Computed values

- NbAl8 (I4/mmm): LDA+SOC density of states within about 0.2 eV of the Fermi energy 0.578 states/eV per atom
- Ru2RhCo4Ni (P4/mmm): MACE-MPA-0 (machine-learned potential) G_Hill 127.6 GPa, Young's modulus E in the Hill approximation 322.1 GPa, elastic stiffness constant C11 355.2 GPa, elastic stiffness constant C12 148.8 GPa, elastic stiffness constant C13 170.6 GPa, elastic stiffness constant C33 341.0 GPa
- CdMnTe2 (Cm), under biaxial strain of +1% in the (001) plane: DFT-PBEsol calculated bandgap energy 0.91 eV [lab value: unstrained CdMnTe2 (alloy, F-43m): band gap = 2.2 eV (293 K, optical absorption edge)]
- 4H-ZnS (P6_3mc), under biaxial strain of +0.5% in the (11-20) plane: DFT-PBEsol volume per atom 19.4 Å^3/atom [lab value: unstrained ZnS (4-layer polytype, P63mc): volume = 19.81 Å³/atom (diffraction)]
- Fe2CdSi (P4/mmm): r2SCAN-L (remark: doubtful) formation energy from the elements 0.11 eV atom⁻¹
- Mn3Pt (P-4m2), under biaxial strain of +1.5% in the (100) plane: PBEsol+DMFT largest local d moment surviving at long times in the paramagnet 3.144 Bohr magnetons, largest instantaneous d-electron local moment 3.410 Bohr magnetons
- SrTa2Sb2O11 (Cm): DFT-PBEsol volume per atom 15.5 Å^3/atom
- ordered Mg0.5Zn0.375Cd0.125S (C2): PET-MAD-S 1.6 (machine-learned potential) G_Hill 24.45 GPa, Young's modulus E in the Hill approximation 65.14 GPa, polycrystalline Poisson's ratio ν (Hill average) 0.332, aggregate compressional wave velocity VP 5.553 km s⁻¹, transverse sound velocity vt of the polycrystalline aggregate 2.783 km s⁻¹, elastic Debye temperature θD 332.8 K
- Li2CaPbCl6 (R3): DFT-PBEsol electron band mass 1.07 mₑ
- B20 CoSi, under biaxial strain of -3% in the (110) plane: MACE-MPA-0 (machine-learned potential) E(ε) − E(0) 30.64 meV/atom, mean in-plane stress σ∥ (positive = tensile) -15.66 GPa
- ScRh2PtB (P4/mmm), on the lattice of ScRh2NiB: DFT-r2SCAN density of states within about 0.2 eV of the Fermi energy 0.061 states/eV per atom
- KMnVF6 (P312), under biaxial strain of -3% in the (0001) plane: DFT-r2SCAN volume per atom 15.7 Å^3/atom